First-principles data

compound  space group  measured  functional  result
monoclinic CaLuRbSe₃  P2₁/m  -  r2SCAN+rVV10  enthalpy of formation -2.06 eV atom⁻¹
monoclinic Hf₂O₆Ti  C2/c  -  GGA-PBE  mass per unit volume 7.87 g/cm³; decomposition energy ΔEd (compound minus competing phases) 46 meV atom⁻¹; cohesive energy per atom 7.37 eV atom⁻¹
Gd2BiAuO6  P-1  -  r2SCAN meta-GGA  mass per unit volume 9.39 g/cm³; decomposition energy ΔEd (compound minus competing phases) 35 meV atom⁻¹; cohesive energy per atom 5.33 eV atom⁻¹
cubic ordered Cs₀.₅Li₀.₅Pb  Fd-3m  -  HSE06 hybrid DFT  calculated Eg (direct) 0.68 eV
Cs2Cr2Br5Cl  Cmmm  -  r2SCAN+U+rVV10  mass per unit volume 4.50 g/cm³; decomposition energy ΔEd (compound minus competing phases) 26 meV atom⁻¹
tetragonal O₆Sr₂VW  I4/m  -  r2SCAN+rVV10  enthalpy of formation -2.98 eV atom⁻¹
trigonal Hf₂O₆Zr  P-3m1  -  HSE06 hybrid DFT  calculated Eg 5.18 eV
trigonal AgBiP₂Se₆  P-31c  AgBiP2Se6 (R-3): band gap 1.6 eV (an indirect gap, at 20 K, by optical transmission, on a thin flake)  HSE06 hybrid DFT  calculated Eg 2.01 eV